Calculated properties

Task: estimate the PBEsol result for SrMnSb₂ (P4/nmm, no. 129) (remark: not the ground state).
Answer: volume 26.1 Å³ per atom

Task: estimate the r2SCAN result for Au2Cu2Sn (P4/mbm).
Answer: volume 16.4 Å³ per atom

In experiments on Se (P21/c), the volume is 28.47 Å³/atom (173 K, diffraction).
Q: What does PBEsol give for Se (selenium) (Pm3̄m, no. 221)?
A: The volume is 21.6 Å³ per atom.

Task: estimate the r2SCAN result for Ta2Hf2C3 (C2/m).
Answer: volume 13.2 Å³ per atom

Q: What does HISS give for MnCo₂Bi₃S₆ (C2/m, no. 12) (remark: doubtful)?
A: The volume is 20.4 Å³ per atom.

Task: estimate the HSE06 result for Fe₃CuSb₄Te₄ (Pm, no. 6) (remark: not the ground state; doubtful).
Answer: volume 29.8 Å³ per atom

Task: estimate the PBEsol result for Co₂Cu₃ (C2/m, no. 12).
Answer: volume 10.9 Å³ per atom

Task: estimate the PBEsol result for Ba₃Hf₃AsP₅ (Cm, no. 8).
Answer: volume 23.9 Å³ per atom

Task: estimate the PET-OMAD-S (machine-learned potential) result for Sr₂Ca₂Bi₂S (Fmmm, no. 69).
Answer: volume 33.0 Å³ per atom

Task: estimate the PBEsol result for Pd₆SnAs (C2/m, no. 12).
Answer: volume 15.3 Å³ per atom

Q: What does PBEsol give for MnCo₃Ru₂ (Amm2, no. 38)?
A: The volume is 11.2 Å³ per atom.

Q: What does PET-MAD-S 1.6 (machine-learned potential) give for InAl₄N₄Sb (I4̄, no. 82)?
A: The volume is 14.0 Å³ per atom.

Task: estimate the PET-OMat-S (machine-learned potential) result for CsKSiH6 (F-43m).
Answer: volume 15.9 Å³ per atom

Q: What does MACE-MPA-0 (machine-learned potential) give for In₂Ti₂O₇ (C2/m, no. 12)?
A: The volume is 14.2 Å³ per atom.

Task: estimate the PBEsol result for U₂Pt₂Sn (P4/mbm, no. 127).
Answer: volume 21.2 Å³ per atom

Task: estimate the r2SCAN result for InGa₃Al₂N₆ (P31m, no. 157).
Answer: volume 11.6 Å³ per atom

Q: What does r2SCAN give for ScZrGe₄ (Amm2, no. 38)?
A: The volume is 18.3 Å³ per atom.

Q: What does rigid-ion Morse (force field) give for MgFeAlO₄ (Imma, no. 74) (remark: not the ground state)?
A: The volume is 9.6 Å³ per atom.

Task: estimate the EAM (force field) result for FePdNi (I4mm, no. 107).
Answer: volume 12.6 Å³ per atom

Task: estimate the PBEsol result for TlSeO₂F (P2₁/m, no. 11).
Answer: volume 19.3 Å³ per atom

Task: estimate the PBEsol result for Cu₇GaSi₂ (I4/mmm, no. 139).
Answer: volume 13.0 Å³ per atom

Task: estimate the WC result for BaCaY₄O₈ (F4̄3m, no. 216).
Answer: volume 16.6 Å³ per atom

Experimentally, KLaS2 (R-3m) has a volume of 28.79 Å³/atom (300 K, diffraction).
Task: estimate the PBEsol result for KLaS₂ (potassium lanthanum sulfide) (R3̄m, no. 166).
Answer: volume 28.2 Å³ per atom

Task: estimate the HSE06 result for Ca4H7F (P-43m).
Answer: volume 13.4 Å³ per atom

Q: What does r2SCAN give for Ir₈Pd (I4/mmm, no. 139)?
A: The volume is 14.4 Å³ per atom.

Q: What does r2SCAN+D3(BJ) give for AlGaTe₅ (I4̄, no. 82)?
A: The volume is 31.3 Å³ per atom.

Task: estimate the PBEsol result for TiRuIrSn (Imm2, no. 44).
Answer: volume 15.4 Å³ per atom

In experiments on VSn2 (Fddd), the volume is 20.24 Å³/atom (diffraction).
Task: estimate the PBEsol result for VSn₂ (I4/mcm, no. 140).
Answer: volume 19.6 Å³ per atom

Q: What does PBEsol give for Zr₂V₃Ir (P6₃/mmc, no. 194)?
A: The volume is 16.1 Å³ per atom.

Q: What does TM give for La₂BiSbO₄Te₂ (Amm2, no. 38)?
A: The volume is 20.3 Å³ per atom.

Task: estimate the PBEsol result for Al₄Te₃SSe₂ (Cm, no. 8).
Answer: volume 30.9 Å³ per atom

Task: estimate the PBEsol result for TaAu5 (C2/m).
Answer: volume 17.1 Å³ per atom